DFT results

formula & space group & system & method & calculated direct band gap [eV] & expt. \\
\hline
zinc orthovanadate & P$\bar{1}$ & at 5 GPa & HSE & 4.367 & Zn3V2O8 (Cmce) at ambient pressure: band gap = 2.96 eV (powder, UV-vis absorption edge with integrating sphere) \\
Zn$_{6}$TiO$_{8}$ & Fm$\bar{3}$m & uniaxially strained by -0.75% along [111] & HSE & 3.314 & - \\
AgCuSc$_{2}$Se$_{4}$ & I$\bar{4}$2m & uniaxially strained by +0.75% along [001] & HISS+SOC & 2.655 & - \\
Li3ClI2 & Imm2 & +1.5% biaxial strain in the (001) plane, other dimensions held & HSE12s & 5.232 & - \\
B2 barium telluride & - & - & PBEsol+D3(BJ) & 0.814 & - \\
KMg$_{4}$Sb$_{3}$ & P4/mmm & at 2 GPa & rSCAN & 1.181 & - \\
lead titanate & P2$_{1}$/m & - & CAM-B3LYP & 7.241 & - \\
Mg$_{3}$Ga$_{2}$O$_{6}$ & R3m & -2.4% equibiaxial strain in (0001) & GW (G₀W₀@HSE06) & 5.569 & - \\
ordered Mg$_{0.6}$Hg$_{0.4}$Se & R3m & keeping the Cd$_{3}$Hg$_{2}$Se$_{5}$ lattice & HSE12 & 1.453 & - \\
NaGaAsH & P3m1 & - & evGW0@r²SCAN & 2.661 & - \\
wurtzite AlAs & P63mc & -3.6% uniaxial strain along [0001] & PBEsol+D3 & 1.222 & unstrained AlAs (zinc blende, F-43m): smallest direct gap = 2.9 eV (photoresponse of surface barrier contact) \\
B3As2Sb & P3m1 & -0.75% biaxial strain in the (10-10) plane & evGW0@r²SCAN & 2.391 & - \\